tetragonal LaCuSbO (No. 129), (100) face, slab thickness = 6.1 Å; PW91; vacuum work function: 2.48 eV
tetragonal WGeSi (No. 107), (110) face, slab thickness = 4.6 Å; PBEsol; vacuum work function: 4.56 eV
β-Co, (001) face, slab thickness = 13.8 Å; RPBE; vacuum work function: 4.44 eV; vs measured: Co (fcc, Fm-3m): work function = 5 eV
Al3BAs4 (R3m), (11-20) surface, 5.8 Å film; LDA; vacuum work function: 4.83 eV
hexagonal graphite (C), 2D sheet, 4 ML; vdW-DF2; vacuum work function: 4.54 eV; vs measured: C (graphene, P63/mmc): work function = 4.6 eV (monolayer)
cubic LiRh2As (No. 225), (110) face, slab thickness = 8.3 Å; PBEsol; vacuum work function: 4.14 eV
orthorhombic CoPtGeSi (No. 31), (100) face, slab thickness = 8.7 Å; r2SCAN; vacuum work function: 4.83 eV
tetragonal TiWRh2 (No. 123), (110) face, slab thickness = 3.9 Å; r2SCAN; vacuum work function: 4.34 eV
tetragonal ordered Hf0.5Ti0.5N (No. 123), (110) face, slab thickness = 6.5 Å; r2SCAN; vacuum work function: 2.21 eV
orthorhombic CoNi2Si6 (No. 71), (100) face, slab thickness = 3.8 Å; PBEsol; vacuum work function: 4.62 eV
hexagonal VSSe (No. 186), 2D sheet, 2 ML; LDA (remark: doubtful); vacuum work function: 6.03 eV
orthorhombic RhPtO4 (No. 65), (010) face, slab thickness = 9.6 Å; WC; vacuum work function: 6.70 eV